According to DFT-r2SCAN, NaMnGeO₄ (Cmcm, orthorhombic) has a net spin moment of 0.6 μB per atom.
According to DFT-r2SCAN, NbCoCu (Imma, orthorhombic) (+1.6% biaxial strain in (001), no Poisson relaxation) has a net spin moment of 0.6 μB per atom.
At the PBE+U level, Na₂Co₂C₂O₇ (Cc, monoclinic) shows a net spin moment of 0.0 μB per atom.
According to DFT-PBEsol, Fe₂PtPd (P4/mmm, tetragonal) (magnetic moments reversed on every other (100) plane) has a net spin moment of 0.0 μB per atom.
At the DFT-PBEsol level, D019 Fe3Sn (P63/mmc) (spins ferromagnetic) shows a net spin moment of 1.7 μB per atom. Experimentally, Fe3Sn (P63/mmc) has a saturation moment per atom of 1.7 μB (single crystal, 2 K, SQUID magnetometry).
At the vdW-DF-cx level, Heusler TiCo2Sn (Fm-3m) shows a net spin moment of 0.4 μB per atom. In experiments on it, the saturation moment per atom is 0.4875 μB (L2_1 full Heusler).
At the DFT-r2SCAN level, Cr₂AsBr (P3m1, trigonal) (external pressure of 4 GPa) shows a net spin moment of 0.3 μB per atom.
At the LAK level, BaNiF4 (Cmc21) shows a net spin moment of 0.3 μB per atom.
At the PBE+U level, CsFe₂P₆O₁₈ (Cm, monoclinic) shows a net spin moment of 0.3 μB per atom.
At the DFT-PBEsol level, SrCaRu₂O₆ (I-42m, tetragonal) ((001)-plane biaxial strain: +1%) shows a net spin moment of 0.4 μB per atom.
At the PBE+D3+U level, TmCd (Pm-3m, cubic) shows a net spin moment of 0.7 μB per atom.
According to r2SCAN+rVV10, NiPS₃ (C2/m, monoclinic) ((001)-plane biaxial strain: +0.75%) has a net spin moment of 0.0 μB per atom.
At the DFT-r2SCAN level, Ta₄OsFe₂Ir (R-3m, rhombohedral) shows a net spin moment of 0.5 μB per atom.
According to DFT (LDA), VMoN2 (P4/mmm) (at 6 GPa) (remark: doubtful) has a net spin moment of 0.0 μB per atom.
At the DFT-PBEsol level, Ba₂LaRuO₆ (R-3, rhombohedral) shows a net spin moment of 0.3 μB per atom.
At the DFT-PBE level, Mn₂CuCoGe₂ (P-6m2, hexagonal) (+0.8% axial strain in the [1-100] direction) shows a net spin moment of 1.0 μB per atom.
According to DFT-PBE, CoAl (P-3m1, trigonal) has a net spin moment of 0.7 μB per atom.
At the DFT-r2SCAN level, Co₂Ni₂SiGe (P3m1, trigonal) (external pressure of 2.5 GPa) (remark: doubtful) shows a net spin moment of 0.3 μB per atom.
According to vdW-DF2, Sr₃Ni₂O₅ (Immm, orthorhombic) ((100)-plane biaxial strain: +1.2%) has a net spin moment of 0.1 μB per atom.
At the DFT-PBE level, C15 CeMg2 (Fd-3m) shows a net spin moment of 0.4 μB per atom.
At the DFT-PBE level, Co₂AuGe₂ (Pmma, orthorhombic) shows a net spin moment of 0.0 μB per atom.
At the PW91 level, Mn₂HgSeTe₂ (P3m1, trigonal) (remark: not the ground state) shows a net spin moment of 1.6 μB per atom.
At the DFT-r2SCAN level, HfV₂N₃ (P-3m1, trigonal) (lattice parameters set to HfZr₂N₃ values) shows a net spin moment of 0.2 μB per atom.
According to DFT-PBE, Ca₂FeNbO₆ (P4/mmm, tetragonal) (remark: doubtful) has a net spin moment of 0.3 μB per atom.